DFT (r2SCAN) gives geikielite (MgTiO₃) in #148 (at 2.5 GPa) an average volume per atom of 10.1 Å3/atom. In the lab, MgTiO3 (R-3) at ambient pressure shows a volume of 10.25 Å³/atom (diffraction).

DFT (PBE) predicts that monoclinic SnGeSi₄O₁₂ in #5 (-1% biaxial strain in the (001) plane) has an average volume per atom of 14.0 Å3/atom.

PET-OMat-S (machine-learned potential) predicts that hexagonal Nb₃VN₄ in #187 has an average volume per atom of 10.5 Å3/atom.

PET-OMat-S+D3(BJ) (machine-learned potential) gives monoclinic ZrBr₄ in #13 an average volume per atom of 32.4 Å3/atom.

PET-OMat-S (machine-learned potential) gives orthorhombic AgCuNiSn in #25 (remark: doubtful: it relaxed to a cell whose proportions differ from the given one's by over 8%) an average volume per atom of 15.5 Å3/atom.

PBEsol+U gives cubic La₂FeAlO₆ in #225 (at 7.5 GPa) an average volume per atom of 10.9 Å3/atom.

MACE-MPA-0 (machine-learned potential) gives CsCl-type RuSi an average volume per atom of 12.6 Å3/atom.

PET-OMat-S (machine-learned potential) gives W2MoO9 in Cmmm an average volume per atom of 15.5 Å3/atom.

PET-OMat-S (machine-learned potential) gives monoclinic PtNi₃Ge₄ in #6 an average volume per atom of 14.5 Å3/atom.

PET-MAD-S 1.6 (machine-learned potential) predicts that monoclinic Pb₂Sn₄Se₃Te₃ in #10 (-3.6% biaxial strain in the (001) plane) has an average volume per atom of 29.8 Å3/atom.

DFT (PBE) predicts that LiMg2Pd in Fm-3m has an average volume per atom of 17.1 Å3/atom.

DFT (PBEsol) gives WGeSi in C2/m (-1.2% biaxial strain in the (010) plane) an average volume per atom of 13.9 Å3/atom.

PET-OMat-S (machine-learned potential) predicts that orthorhombic ordered PtGe₀.₅Si₀.₅ in #26 has an average volume per atom of 16.1 Å3/atom.

DFT (PBE) gives rhombohedral BaTiO₃ in #160 (+2% biaxial strain in the (0001) plane) an average volume per atom of 14.0 Å3/atom. As measured, unstrained BaTiO3 (R3m) has a volume of 12.84 Å³/atom (diffraction).

DFT (r2SCAN) gives B2 CoGa an average volume per atom of 11.5 Å3/atom. Measurements on it find a volume of 11.92 Å³/atom (diffraction).

DFT (PBE) gives TiNi3GeSi3 in Pm (+3% biaxial strain in the (001) plane) an average volume per atom of 13.8 Å3/atom.

PET-OMat-S (machine-learned potential) predicts that rhombohedral Li₂TaNbO₆ in #146 (-0.75% biaxial strain in the (11-20) plane) has an average volume per atom of 10.8 Å3/atom.

DFT-LDA gives Ga3PAs2 in P3m1 an average volume per atom of 21.4 Å3/atom.

LAK gives B2 TiRu in #221 an average volume per atom of 15.0 Å3/atom. In experiments on TiRu (Pm-3m), the volume is 14.47 Å³/atom (diffraction).

DFT (PBE) gives monoclinic W₃Mo₂CrN₆ in #12 (+2.4% biaxial strain in the (001) plane) an average volume per atom of 10.3 Å3/atom.

optB88-vdW gives tetragonal WSe₃ in #130 (-1.5% biaxial strain in the (001) plane) an average volume per atom of 29.3 Å3/atom.

DFT (PBE) predicts that orthorhombic SnSb in #53 has an average volume per atom of 29.6 Å3/atom. Experiment gives SnSb (Fm-3m) a volume of 28.79 Å³/atom (diffraction).

SevenNet-l3i5+D3(BJ) (machine-learned potential) gives monoclinic As₃Ga₂AlN₆ in #8 an average volume per atom of 13.3 Å3/atom.

DFT (PBE) predicts that trigonal MgCo₇O₈ in #156 (remark: not the ground state) has an average volume per atom of 11.8 Å3/atom.

DFT (PBEsol) gives tetragonal MoVN₂ in #123 an average volume per atom of 9.2 Å3/atom.

revPBE gives tetragonal K₂SbNbO₆ in #123 (at 10 GPa) an average volume per atom of 12.7 Å3/atom.

SevenNet-0+D3(BJ) (machine-learned potential) predicts that rutile HfO₂ (+3% uniaxial strain along [110]) has an average volume per atom of 12.8 Å3/atom. Experiment gives unstrained HfO2 (P21/c) a volume of 11.53 Å³/atom (diffraction).

DFT (PBEsol) predicts that rhombohedral AgTiS₂ in #160 has an average volume per atom of 17.0 Å3/atom.

PET-MAD-S 1.6 (machine-learned potential) gives Gd2Co7-type La₂Ni₇ (+2% biaxial strain in the (0001) plane) an average volume per atom of 14.9 Å3/atom. Measurements on unstrained La2Ni7 (P63/mmc) find a volume of 15.12 Å³/atom (diffraction).

DFT (PBE) gives trigonal RuNbN₂ in #156 (at 6 GPa) an average volume per atom of 12.3 Å3/atom.

vdW-DF-C09 gives GeSiO4 in Cmmm an average volume per atom of 8.8 Å3/atom.

revTPSS predicts that trigonal TiNbCrN₃ in #156 has an average volume per atom of 9.7 Å3/atom.